CaTe [P6$_{3}$/mmc], +1.5% [1$\bar{1}$00] uniaxial strain; PET-OMat-S+D3(BJ) (machine-learned potential); atomic volume: 31.8 Å³/atom [experimental value: unstrained CaTe (Fm-3m): volume 31.93 Å³/atom (diffraction)]
Ga$_{6}$Si$_{5}$ [R$\bar{3}$c]; HSE06; atomic volume: 19.0 Å³/atom
SrZrPd$_{2}$ [P4/mmm], biaxial ε$_{∥}$ = -1.5%, (001) plane; rMS-RPBEl; atomic volume: 22.0 Å³/atom
Nb$_{2}$Ni$_{3}$RhAl$_{6}$ [I4mm], under 5 GPa pressure; SG4; atomic volume: 13.2 Å³/atom
Sr$_{2}$Ga$_{2}$Al$_{2}$Te$_{5}$S$_{3}$ [P1]; PBEsol; atomic volume: 28.7 Å³/atom
In2P2S2Te5Se [P1], +1% uniaxial strain along [010]; r2SCAN; atomic volume: 32.9 Å³/atom
FeIrRhGe [F$\bar{4}$3m]; SevenNet-0 (machine-learned potential); atomic volume: 14.0 Å³/atom
Sn$_{2}$Ge$_{3}$S$_{2}$Se$_{3}$ [R3m]; LDA (remark: doubtful: it relaxed to a cell whose proportions differ from the given one's by over 8%); atomic volume: 22.0 Å³/atom
MgCd$_{2}$HgS$_{4}$ [Pm], -1.2% [001] uniaxial strain; PBEsol; atomic volume: 24.2 Å³/atom
Pd$_{3}$LiAg$_{2}$O$_{6}$ [P2/m]; SevenNet-0 (machine-learned potential); atomic volume: 13.3 Å³/atom
AgBS$_{2}$ [C2/c], biaxial ε$_{∥}$ = -2%, (001) plane; HSE06+D3; atomic volume: 19.3 Å³/atom
Sc$_{2}$ZrN$_{3}$ [Immm]; MACE-MPA-0 (machine-learned potential); atomic volume: 11.7 Å³/atom
Al5C3N [P63mc]; r2SCAN; atomic volume: 11.3 Å³/atom [experimental value: volume 11.22 Å³/atom (diffraction)]
Cd$_{2}$Mg$_{2}$STe$_{3}$ [P3m1]; HSE06; atomic volume: 31.7 Å³/atom
NbAs [I4$_{1}$md], biaxial ε$_{∥}$ = +2%, (110) plane; HISS; atomic volume: 17.6 Å³/atom [experimental value: unstrained NbAs (I41md): volume 17.39 Å³/atom (diffraction)]
α-Ga$_{2}$O$_{3}$, biaxial ε$_{∥}$ = -1.2%, (10$\bar{1}$0) plane; BLYP; atomic volume: 10.4 Å³/atom [experimental value: unstrained Ga2O3 (C2/m): volume 10.44 Å³/atom (273 K, diffraction)]
InGaAl3P5 [Imm2]; r2SCAN; atomic volume: 21.4 Å³/atom
Li$_{2}$TlAsI$_{6}$ [R$\bar{3}$]; r2SCAN; atomic volume: 38.0 Å³/atom
HfPtSSe$_{3}$ [P3m1]; r2SCAN+D3(BJ); atomic volume: 22.9 Å³/atom
MgZnPb2As4 [I-4]; r2SCAN; atomic volume: 27.9 Å³/atom
InAl2Ga4P4Sb3 [Cm]; PET-OMat-S+D3(BJ) (machine-learned potential); atomic volume: 24.2 Å³/atom
BaTiAs$_{2}$ [P6$_{3}$/mmc]; PBEsol; atomic volume: 23.6 Å³/atom
ZrNi$_{2}$Ge [P6$_{3}$/mmc]; MACE-MPA-0 (machine-learned potential); atomic volume: 14.5 Å³/atom
Ba$_{3}$P$_{2}$Se$_{8}$ [R$\bar{3}$m]; PBEsol; atomic volume: 28.1 Å³/atom